Computed values

When Ni5S8 [F-43m, cubic] is calculated with DFT-PBE, the volume is 16.3 Å³/atom. When TlHf2Te4 [P-3m1] is calculated with r2SCAN+rVV10, the volume is 30.4 Å³/atom. We ran DFT-HSE06 on ThO2 [Fm-3m, cubic] and found that its volume is 14.5 Å³/atom. As measured, it has a volume of 14.57 Å³/atom (diffraction). We ran DFT-r2SCAN on MgAs2O6 [C2/c] and found that its volume is 12.8 Å³/atom. We ran r2SCAN+rVV10 on MoSeBr [F-43m, cubic] and found that its volume is 21.9 Å³/atom. We ran DFT-r2SCAN on ordered Rh2GeSb0.5P0.5 [Pm, monoclinic] and found that its volume is 15.7 Å³/atom. We ran r2SCAN+rVV10 on Hg2GeO4 [I41/a] and found that its volume is 14.5 Å³/atom. Experimentally, Hg2GeO4 (Fddd) has a volume of 14.35 Å³/atom (diffraction). We ran r2SCAN+U on double perovskite WNiSr2O6 [I4/m, tetragonal] and found that its volume is 12.3 Å³/atom. Experiment gives it a volume of 12.22 Å³/atom (diffraction). When InCdBr3 [Pnma, orthorhombic] is calculated with r2SCAN+rVV10, the volume is 29.4 Å³/atom. When CsB4CN3 [P63/mmc, hexagonal] is calculated with DFT-r2SCAN, the volume is 15.1 Å³/atom. We ran r2SCAN+rVV10 on U2BaO7 [I4/mmm, tetragonal] and found that its volume is 14.4 Å³/atom. We ran r2SCAN+rVV10 on YbBaSbH [P4/nmm, tetragonal] and found that its volume is 26.4 Å³/atom.